Simulation summary

AlScGa6N8 [C2/m] by r²SCAN -> cell volume per atom 10 Å3/atom
LiFe6SnGe3 [R3m] by PBE -> cell volume per atom 14 Å3/atom
BaCaZr2O6 [Amm2] by rigid-ion Morse (force field) -> cell volume per atom 14 Å3/atom
ZrSi3O8 [Fmm2], +1.5% biaxial strain in the (100) plane by PBEsol -> cell volume per atom 21 Å3/atom
Cs2AuInBr6 [Fm-3m] by PBE+D3(BJ) -> cell volume per atom 34 Å3/atom
Si4Ge3C [P-43m], [111] axis strained uniaxially by -1% by PBE -> cell volume per atom 18 Å3/atom
In7P4As3 [R3m] by PBE -> cell volume per atom 28 Å3/atom
chalcopyrite LiInTe2 [I-42d] by PBEsol -> cell volume per atom 33 Å3/atom
MgHgH3F [Amm2] by PBEsol -> cell volume per atom 12 Å3/atom
Na2AgSn [P6_3/mmc], [0001] axis strained uniaxially by +1.5% by PBE+D3(BJ) (remark: doubtful: the cell isn't fully relaxed) -> cell volume per atom 26 Å3/atom
AgTiV2O6 [Cm] by PBEsol -> cell volume per atom 13 Å3/atom
CdBe3S2Te2 [Cmm2] by SevenNet-0 (machine-learned potential) -> cell volume per atom 21 Å3/atom
chalcopyrite copper gallium selenide, [001] axis strained uniaxially by +0.5% by PBEsol -> cell volume per atom 21 Å3/atom; vs experiment: unstrained CuGaSe2 (I-42d): volume = 21.76 Å³/atom (293 K, diffraction)
BaSr2Ti3O9 [Cmmm], +1% isotropic strain within the (001) plane by MACE-MPA-0 (machine-learned potential) -> cell volume per atom 13 Å3/atom
hexagonal-diamond germanium, -2.4% isotropic strain within the (0001) plane by PBE -> cell volume per atom 23 Å3/atom; vs experiment: unstrained Ge (Fd-3m): volume = 22.64 Å³/atom (298 K, diffraction)
Co4HfAl3 [Im-3m] by PET-OMat-S (machine-learned potential) -> cell volume per atom 13 Å3/atom